DFT results

At the r2SCAN meta-GGA level, RbAgO2 (Cmcm, orthorhombic) shows a ΔEf of -0.76 eV/atom.
At the r2SCAN meta-GGA level, CoAsTe (Pbca, orthorhombic) shows a ΔEf of -0.22 eV/atom.
According to r²SCAN+rVV10, SrAuCl (Pnma) has a ΔEf of -1.65 eV/atom.
According to r²SCANh, BiCuOS (bismuth copper oxysulfide) (P4/nmm, tetragonal) has a ΔEf of -0.77 eV/atom.
According to r²SCAN+U+rVV10, MnPO4 (manganic phosphate) (P21/c, monoclinic) has a ΔEf of -2.24 eV/atom.
According to r²SCAN+U, FeSbO4 (iron(III) antimonate) (P2/c, monoclinic) has a ΔEf of -1.68 eV/atom.
At the DFT (PBE) level, Ni2Be3B2 (C2/c, monoclinic) shows a ΔEf of -0.23 eV/atom.
According to r2SCAN meta-GGA, K3La(AsO4)2 (P21, monoclinic) has a ΔEf of -2.23 eV/atom.
At the r2SCAN meta-GGA level, Nb2NH (P63/mmc) shows a ΔEf of -0.76 eV/atom.
At the DFT (PBE) level, Mg2Ga (P-62m, hexagonal) shows a ΔEf of -0.14 eV/atom. When Mg2Ga (P-62c) is measured, the formation enthalpy is -35.1 kJ/mol (referred to solid Mg and solid Ga).
At the r2SCAN meta-GGA level, KPt4Si3 (P4/mmm, tetragonal) shows a ΔEf of -0.63 eV/atom.
At the r2SCAN meta-GGA level, Li2NpSe3 (Cmmm, orthorhombic) shows a ΔEf of -1.55 eV/atom.
At the r²SCAN+rVV10 level, zinc-blende cobalt monoxide (F-43m, cubic) shows a ΔEf of -1.13 eV/atom. In experiments on CoO (Fm-3m), the formation enthalpy is -237.9 kJ/mol.
According to DFT (PBEsol), RbLaF4 (I41/amd) has a ΔEf of -3.69 eV/atom.
At the r2SCAN meta-GGA level, LiFe6Ge6 (P6/mmm, hexagonal) shows a ΔEf of -0.09 eV/atom.
According to DFT (PBE), RbVO2 (I-42d, tetragonal) has a ΔEf of -1.91 eV/atom.
According to r2SCAN meta-GGA, NaCo3Ru4O12 (Im-3, cubic) has a ΔEf of -1.25 eV/atom.
At the r2SCAN meta-GGA level, Mn2HfIn (Fm-3m, cubic) shows a ΔEf of -0.08 eV/atom.
According to r2SCAN meta-GGA, beta-Ti3Au (Pm-3n, cubic) has a ΔEf of -0.39 eV/atom.
According to DFT (PBE), Cs3MnS4 (I-43m, cubic) has a ΔEf of -0.92 eV/atom.
According to r2SCAN meta-GGA, MgBe4S5 (I-4, tetragonal) has a ΔEf of -1.26 eV/atom.
At the r²SCAN+U level, HgZnCrCl4 (I-4, tetragonal) shows a ΔEf of -1.10 eV/atom.
According to r²SCAN+rVV10, TlIO3 (R3m) has a ΔEf of -0.60 eV/atom. When it is measured, the formation enthalpy is -267.4 kJ/mol, or -0.5542 eV/atom (298.15 K, evaluated thermochemical data).
At the r²SCAN+rVV10 level, MnBr2 (manganese dibromide) (Cm, monoclinic) shows a ΔEf of -1.17 eV/atom. When MnBr2 (trigonal, P-3m1) is measured, the formation enthalpy is -379 kJ/mol (298 K).